We ran r2SCAN meta-GGA on YRhSn (P-62m) and found that its mean atomic volume is 21 Å3/atom.
When ordered CsGeI$_{0.5}$Br$_{2.5}$ (Pm) is calculated with r2SCAN+rVV10, the mean atomic volume is 36 Å3/atom.
We ran r2SCAN+rVV10 on AgBrF$_4$ (I4/mcm) and found that its mean atomic volume is 15 Å3/atom.
We ran HSE06 hybrid DFT on Zn$_2$ScGaO$_5$ (R3m) and found that its mean atomic volume is 11 Å3/atom.
We ran r2SCAN meta-GGA on KNbMoO$_6$ (Pmn2$_1$) and found that its mean atomic volume is 14 Å3/atom.
We ran HSE06+D3 on defect chalcopyrite mercury indium selenide and found that its mean atomic volume is 27 Å3/atom. When HgIn2Se4 (I-4) is measured, the volume is 28.00 Å³/atom (diffraction).
When Tl$_2$PbSb (P4/nmm) is calculated with r2SCAN meta-GGA, the mean atomic volume is 31 Å3/atom.
When La$_3$Th$_2$Sn$_3$C (P6$_3$/mcm) is calculated with r2SCAN+rVV10, the mean atomic volume is 29 Å3/atom.